{"compound": "TlSe (thallium monoselenide)", "space_group": "I4/mcm, No. 140", "system": "(101) slab, 10.3 Å thin film", "method": "DFT (PBEsol)", "VBM depth below vacuum [eV]": 4.94}
{"compound": "BN (boron nitride)", "system": "Sn_{B} in a sheet, site fraction 1/16", "method": "DFT (r2SCAN)", "remark": "doubtful", "VBM depth below vacuum [eV]": 5.44}
{"compound": "KTiSe2 (11-20) surface", "space_group": "R3m, No. 160", "system": "7.5 Å thin film", "method": "DFT (PBE)", "VBM depth below vacuum [eV]": 2.33}
{"compound": "tetragonal yttrium oxide fluoride (100) surface", "system": "9.5 Å thin film", "method": "HSE06@PBE", "VBM depth below vacuum [eV]": 6.14}
{"compound": "BiSbTe3", "system": "Si_{Sb} in a sheet, +0.8% in-plane biaxial strain, 14.3% Si doping", "method": "hybrid DFT (HSE06)", "VBM depth below vacuum [eV]": 5.30}
{"compound": "WSSe", "system": "sheet", "method": "DFT (r2SCAN)", "remark": "doubtful", "VBM depth below vacuum [eV]": 5.29}
{"compound": "HfTiN2Cl2", "space_group": "P21/m, No. 11", "system": "sheet, 1 layer thick", "method": "rev-vdW-DF2", "VBM depth below vacuum [eV]": 6.61}
{"compound": "InP (indium monophosphide)", "system": "(110) film, t ≈ 10 Å, outermost P atoms replaced with As", "method": "r2SCAN+rVV10", "VBM depth below vacuum [eV]": 5.17}
{"compound": "antifluorite Mg2Sn", "space_group": "Fm-3m", "system": "(111) surface, 15.7 Å film", "method": "DFT (PBE)", "VBM depth below vacuum [eV]": 3.33}
{"compound": "In5N2P3 (100) surface", "space_group": "Imm2, No. 44", "system": "7.8 Å thin film", "method": "DFT (PBE)", "VBM depth below vacuum [eV]": 5.22}
{"compound": "SrBiO2I (100) surface", "space_group": "Cmcm, No. 63", "system": "8.8 Å thin film", "method": "DFT (PBE)", "VBM depth below vacuum [eV]": 5.43}
{"compound": "ZrS2", "space_group": "P21/c", "system": "(010) surface, 12.7 Å film", "method": "vdW-DF-cx", "VBM depth below vacuum [eV]": 3.93, "experiment": "ZrS2 (P-3m1): ionisation energy 6.9 eV (single crystal, (001) face, photoemission threshold)"}
{"compound": "HgZnS2 (11-20) surface", "space_group": "P3m1, No. 156", "system": "5.9 Å thin film", "method": "DFT (PBEsol)", "VBM depth below vacuum [eV]": 5.99}
{"compound": "BiSbSeTe2", "system": "sheet", "method": "revTPSS", "remark": "doubtful", "VBM depth below vacuum [eV]": 5.64}
{"compound": "InGa2As3 (010) surface", "space_group": "Imm2, No. 44", "system": "18.3 Å thin film", "method": "PBE+D3", "VBM depth below vacuum [eV]": 4.83}
{"compound": "Si (elemental silicon)", "system": "(001) slab, 9.6-Å-thick slab passivated with hydrogen", "method": "DFT (LDA)", "VBM depth below vacuum [eV]": 5.17}
{"compound": "Mg3Se2S", "space_group": "Cmc21", "system": "(010) surface, 3.6 Å film", "method": "HSE06@PBE", "VBM depth below vacuum [eV]": 6.87}
{"compound": "P (elemental phosphorus)", "system": "Sb_{P} in a sheet, 12.5% Sb-doped", "method": "DFT (LDA)", "remark": "doubtful", "VBM depth below vacuum [eV]": 6.13}
{"compound": "MoS2 (molybdenum(IV) sulfide)", "system": "sheet", "method": "DFT (PBE)", "VBM depth below vacuum [eV]": 5.98}
{"compound": "Cd2ZnTe3 (11-20) surface", "space_group": "P3m1, No. 156", "system": "9.0 Å thin film", "method": "PW91", "VBM depth below vacuum [eV]": 5.27}
{"compound": "In3Ga3Se2Te4", "space_group": "Cm", "system": "sheet, 1 layer", "method": "PBE+D3(BJ)", "remark": "doubtful", "VBM depth below vacuum [eV]": 5.22}
{"compound": "InAlAsBi (11-20) surface", "space_group": "R3m, No. 160", "system": "20.1 Å thin film", "method": "RPBE", "VBM depth below vacuum [eV]": 4.25}
{"compound": "monoclinic indium(II) selenide", "system": "sheet, layer count 4", "method": "HSE06@PBE", "VBM depth below vacuum [eV]": 5.82}
{"compound": "H4NBr phase IV (110) surface", "system": "14.0 Å thin film", "method": "PBE0@PBE", "VBM depth below vacuum [eV]": 6.82}